First-principles data

1. Zr3Ag2AuAl3 (P-62m): DFT (PBEsol) elastic constant C33 133.4 GPa, elastic constant C44 77.86 GPa, Voigt-Reuss-Hill Poisson ratio ν_VRH 0.337, aggregate compressional wave velocity VP 4.927 km s⁻¹, transverse elastic wave velocity in the polycrystal 2.446 km s⁻¹, Debye temperature from elastic constants 310.4 K
2. V3WSi2 (Fmm2): DFT (r2SCAN) ΔHf -0.41 eV per atom
3. CdS (P42/mnm): DFT (r2SCAN) volume 26.7 Å^3/atom [measured: CdS (F-43m): volume = 24.81 Å³/atom (diffraction)]
4. lead monoxide (Pnma), at 3 GPa: rVV10 (remark: without LO-TO splitting) highest Γ-point phonon frequency 477 cm-1
5. GaAlPAs (R3m): hybrid DFT (HSE06) calculated direct band gap 2.125 eV
6. Rb2MoOBr5 (I4mm), keeping the Cs2MoOBr5 lattice: hybrid DFT (HSE06) (remark: without LO-TO splitting) highest Γ-point phonon frequency 1023 cm-1
7. quartz-type germanium oxide, +1.6% strain applied along the [1-100] axis: DFT (PBEsol) low-frequency dielectric constant 6.4 [measured: unstrained GeO2 (P42/mnm): static permittivity = 14.5 (single crystal, in the basal plane, infrared reflectance)]
8. AgBiOTe (P4/nmm): DFT (r2SCAN) volume 21.2 Å^3/atom